Q: What does r2SCAN give for Pd2Rh2Cu [Cmcm]?
A: The V/N is 13.8 Å³/atom.

Q: What does r2SCAN give for Mn2FeCo [Amm2]?
A: The V/N is 10.2 Å³/atom.

Task: estimate the PET-OMat-S (machine-learned potential) result for BaAu2 [Cmmm].
Answer: V/N 29.4 Å³/atom
In experiments on BaAu2 (P6/mmm), the volume is 27.44 Å³/atom (diffraction).

Q: What does PET-OMat-S (machine-learned potential) give for TiTaNb2W4 [C2/m]?
A: The V/N is 16.9 Å³/atom.

Task: estimate the HSE06+D3(BJ) result for C9H9ClN2O2 [P-1] (+0.8% biaxial strain in the (001) plane).
Answer: V/N 10.0 Å³/atom
Measurements on unstrained C9H9ClN2O2 (P-1) find a volume of 10.20 Å³/atom (298 K, diffraction).

Task: estimate the r2SCAN result for Y2Ru2Ga3 [C2/m].
Answer: V/N 18.7 Å³/atom

Q: What does PBEsol give for CaCu2Al [R-3m]?
A: The V/N is 18.8 Å³/atom.

Q: What does PET-MAD-S 1.6 (machine-learned potential) give for SrHgF4 [Cmcm]?
A: The V/N is 18.1 Å³/atom.

Q: What does vdW-DF2 give for SrPdS [I4_1md]?
A: The V/N is 23.9 Å³/atom.

Q: What does PBEsol give for niobium metal (Nb) [Fd-3m]?
A: The V/N is 18.2 Å³/atom.
As measured, Nb (Im-3m) has a volume of 17.98 Å³/atom (diffraction).

Task: estimate the rVV10 result for UNI [P4/nmm].
Answer: V/N 24.5 Å³/atom
Experimentally, it has a volume of 24.43 Å³/atom (diffraction).

Q: What does PET-OMat-S (machine-learned potential) give for Sr4Au3Sn [Pmm2]?
A: The V/N is 31.6 Å³/atom.

Task: estimate the MS1 result for sodium trichloride (NaCl3) [R-3m] (-1% uniaxial strain along [1-100]) (remark: doubtful: the cells may differ in a second way, such as a distortion that only some of them made, so their differences needn't come from the stated change).
Answer: V/N 29.4 Å³/atom

Task: estimate the PET-OMat-S (machine-learned potential) result for Mg5ZnS2Te4 [Cm].
Answer: V/N 29.5 Å³/atom

Task: estimate the HISS result for MnCo2Ge [Fm-3m] (-1% biaxial strain in the (111) plane) (remark: doubtful).
Answer: V/N 13.6 Å³/atom

Q: What does SevenNet-0 (machine-learned potential) give for RuIrO4 [Pmn2_1] (-1.2% biaxial strain in the (001) plane)?
A: The V/N is 10.9 Å³/atom.

Task: estimate the WC result for Hf4RuRh [P4/mmm].
Answer: V/N 18.1 Å³/atom

Q: What does PET-OMAD-S (machine-learned potential) give for L12 Pt3Ag [Pm-3m] (-0.5% uniaxial strain along [110])?
A: The V/N is 15.2 Å³/atom.
Experimentally, unstrained Pt3Ag (Pm-3m) has a volume of 14.83 Å³/atom (diffraction).

Task: estimate the vdW-DF2 result for KInBiH [P3m1].
Answer: V/N 32.3 Å³/atom

Task: estimate the r2SCAN+D3(BJ) result for As4Se5 [P2_1/m].
Answer: V/N 27.8 Å³/atom

Q: What does PBEsol give for Sc3MnPd4 [P4/mmm]?
A: The V/N is 16.6 Å³/atom.

Q: What does r2SCAN give for Pd7In [I4/mmm] (at 7.5 GPa)?
A: The V/N is 14.9 Å³/atom.

Task: estimate the PET-MAD-S 1.6 (machine-learned potential) result for Hg4AgAl3 [P4/mmm].
Answer: V/N 19.6 Å³/atom

Q: What does PET-OMat-S (machine-learned potential) give for Pb2CdSnTe4 [Cccm] (+1.6% uniaxial strain along [100])?
A: The V/N is 33.3 Å³/atom.

Q: What does PET-OMat-S (machine-learned potential) give for Co3Cu [P6_3/mmc]?
A: The V/N is 11.1 Å³/atom.

Q: What does PET-OMAD-S (machine-learned potential) give for MgCd5S6 [C222]?
A: The V/N is 24.3 Å³/atom.

Q: What does LDA give for Ni2In-type barium difluoride (at 16 GPa)?
A: The V/N is 13.5 Å³/atom.
Measurements on BaF2 (Fm-3m) at ambient pressure find a volume of 19.86 Å³/atom (diffraction).

Q: What does PET-OMAD-S (machine-learned potential) give for Sn2Cd2SeTe3 [R-3m]?
A: The V/N is 27.6 Å³/atom.

Task: estimate the r2SCAN result for NiTi [P-3] (+1% uniaxial strain along [0001]).
Answer: V/N 13.4 Å³/atom
Measurements on unstrained NiTi (P-3) find a volume of 13.66 Å³/atom (diffraction).

Q: What does SevenNet-l3i5 (machine-learned potential) give for MgBi2O4 [C2/m] (at 1.5 GPa)?
A: The V/N is 14.3 Å³/atom.

Q: What does HSE06+D3 give for zirconium triselenide (ZrSe3) [P2_1/m] (+1.6% uniaxial strain along [001])?
A: The V/N is 24.5 Å³/atom.
As measured, unstrained ZrSe3 (P21/m) has a volume of 23.89 Å³/atom (diffraction).

Task: estimate the r2SCAN result for KLaSn2O6 [I-42m] (+1% biaxial strain in the (001) plane).
Answer: V/N 13.5 Å³/atom